DFT results

[WC] La₂NiPtO₆ in C2/m, ferromagnetic alignment: mean atomic volume = 12.1 Å³ per atom
[HSE06+D3] AgGaP₂Se₆ in P3̄1c, +0.5% biaxial strain parallel to (0001): calculated band-gap energy = 1.45 eV; vs measured: unstrained AgGaP2Se6 (β, trigonal): band gap = 1.91 eV
[HISS] Mn2AlB2 MAB phase in Cmmm, -1% uniaxial strain along [001]: calculated band-gap energy = 0.00 eV; vs measured: unstrained Mn2AlB2 (Cmmm): band gap = 0 eV (metallic, no gap)
[PET-MAD-S 1.6 (machine-learned potential)] double perovskite Ca₂LaNbO₆: mean atomic volume = 13.9 Å³ per atom